ZrNbO4 [P21] / SevenNet-0 (machine-learned potential) / wavenumber of the lowest-lying optical phonon at the Brillouin zone centre (negative if imaginary) 93.88 cm^-1
Cs2IBr [Fm-3m], -0.8% (001) biaxial strain / DFT (PBEsol) / wavenumber of the lowest-lying optical phonon at the Brillouin zone centre (negative if imaginary) 53.37 cm^-1 / mean electronic dielectric constant ε_∞ 3.345
hafnium zirconium nitride (HfZrN2) [P-6m2] / PET-OMAD-S (machine-learned potential) / wavenumber of the lowest-lying optical phonon at the Brillouin zone centre (negative if imaginary) 151.5 cm^-1
InGaPAs [Pmm2] / DFT (PBE) / wavenumber of the lowest-lying optical phonon at the Brillouin zone centre (negative if imaginary) 66.43 cm^-1
NiPd [P-6m2] / MACE-MPA-0 (machine-learned potential) / wavenumber of the lowest-lying optical phonon at the Brillouin zone centre (negative if imaginary) 110.7 cm^-1
Al3GaP2As2 [Fmm2] / PET-OMAD-S (machine-learned potential) / wavenumber of the lowest-lying optical phonon at the Brillouin zone centre (negative if imaginary) 95.23 cm^-1
Ga4PN3 [P-43m], at 10 GPa / GFN1-xTB (tight binding) / wavenumber of the lowest-lying optical phonon at the Brillouin zone centre (negative if imaginary) 94.24 cm^-1
sodium lithium silicide (NaLiSi2) [C2/c] / PET-OMat-S (machine-learned potential) / wavenumber of the lowest-lying optical phonon at the Brillouin zone centre (negative if imaginary) 22.33 cm^-1
trigonal Se [P3121] / DFT (LDA) (remark: doubtful: it relaxed to a cell whose proportions differ from the given one's by over 8%) / wavenumber of the lowest-lying optical phonon at the Brillouin zone centre (negative if imaginary) 135.3 cm^-1
PdTe2 [P-3m1] / DFT (PBEsol) / wavenumber of the lowest-lying optical phonon at the Brillouin zone centre (negative if imaginary) 75.94 cm^-1
SnSeTe, sheet / optB88-vdW / wavenumber of the lowest-lying optical phonon at the Brillouin zone centre (negative if imaginary) 10.53 cm^-1
GaN (gallium mononitride) / vdW-DF-C09 / wavenumber of the lowest-lying optical phonon at the Brillouin zone centre (negative if imaginary) 140.6 cm^-1
cobalt iridium silicide (CoIrSi4) [R-3m] / PET-OMat-S (machine-learned potential) / wavenumber of the lowest-lying optical phonon at the Brillouin zone centre (negative if imaginary) 58.10 cm^-1
B2AsSb [P-4m2], +1% biaxial strain in the (001) plane / DFT (PBE) / wavenumber of the lowest-lying optical phonon at the Brillouin zone centre (negative if imaginary) 156.0 cm^-1
CdI2 (cadmium diiodide), two-dimensional structure / DFT (PBEsol) / wavenumber of the lowest-lying optical phonon at the Brillouin zone centre (negative if imaginary) 51.58 cm^-1
BiTeCl (bismuth tellurium chloride) [P6_3mc] / revPBE+D3(BJ) / wavenumber of the lowest-lying optical phonon at the Brillouin zone centre (negative if imaginary) 25.03 cm^-1
cubic strontium titanium oxide [Pm-3m], P = 4 GPa / DFT (PBE) / wavenumber of the lowest-lying optical phonon at the Brillouin zone centre (negative if imaginary) -75.35 cm^-1 / mean electronic dielectric constant ε_∞ 6.289 / n_avg (long-wavelength limit, mean over directions) 2.508 / birefringence Δn (n_e − n_o) 0.000; vs observed: SrTiO3 (Pm-3m) at ambient pressure: refractive index 2.409 (single crystal, at 589 nm, Verneuil boule); SrTiO3 (cubic perovskite, Pm-3m) at ambient pressure: electronic permittivity 5.1 (single crystal, ellipsometry); SrTiO3 (phase not stated) at ambient pressure: size of the birefringence 0.001 (single crystal, 99% 18O-substituted, ferroelectric, approximate low-temperature maximum, zero field, rotating analyzer)
ZrSiS (zirconium silicon sulfide) [P4/nmm], -1% (001) biaxial strain / DFT (LDA) / wavenumber of the lowest-lying optical phonon at the Brillouin zone centre (negative if imaginary) 138.5 cm^-1
GaAlP2 [P3m1], at 2 GPa / GFN1-xTB (tight binding) / wavenumber of the lowest-lying optical phonon at the Brillouin zone centre (negative if imaginary) 62.32 cm^-1
Cu2NCl [P4_2] / SevenNet-l3i5 (machine-learned potential) / wavenumber of the lowest-lying optical phonon at the Brillouin zone centre (negative if imaginary) -48.95 cm^-1
Cu2O [Pn-3m], -1.2% biaxial strain in the (001) plane / DFT (PBEsol) / wavenumber of the lowest-lying optical phonon at the Brillouin zone centre (negative if imaginary) 65.68 cm^-1
hafnium zirconium niobium oxide (HfZr2NbO8) [Pmm2] / SevenNet-l3i5 (machine-learned potential) / wavenumber of the lowest-lying optical phonon at the Brillouin zone centre (negative if imaginary) -48.79 cm^-1
wurtzite zinc(II) sulfide [P6_3mc], (0001) biaxial strain, ε_∥ = +2%, ε_⊥ = 0 / DFT (PBE) / wavenumber of the lowest-lying optical phonon at the Brillouin zone centre (negative if imaginary) 70.08 cm^-1 / mean electronic dielectric constant ε_∞ 5.878; vs observed: unstrained ZnS (phase not stated): electronic permittivity 5.13 (square of refractive index)
zirconium hafnium oxide (ZrHfO4) [P-4m2], +2% (001) biaxial strain / PET-MAD-S 1.6 (machine-learned potential) / wavenumber of the lowest-lying optical phonon at the Brillouin zone centre (negative if imaginary) -39.78 cm^-1